{"formula": "vanadium(IV) oxide (VO2)", "sg": "Cmcm", "xc": "mBEEF", "magnetic moment [μB per atom]": 0.3}
{"formula": "NbCo4Pt", "sg": "F-43m", "xc": "PBEsol", "formation energy [eV per atom]": -0.2}
{"formula": "lanthanum scandium oxide (LaScO3)", "sg": "Imma", "xc": "MACE-MPA-0 (machine-learned potential)", "volume [Å³ per atom]": 14, "experiment": "LaScO3 (Pnma): volume 13.31 Å³/atom (diffraction)"}
{"formula": "CoNb6", "sg": "I4/mmm", "case": "-0.75% uniaxial strain along [001]", "xc": "GFN1-xTB (tight binding)", "volume [Å³ per atom]": 17}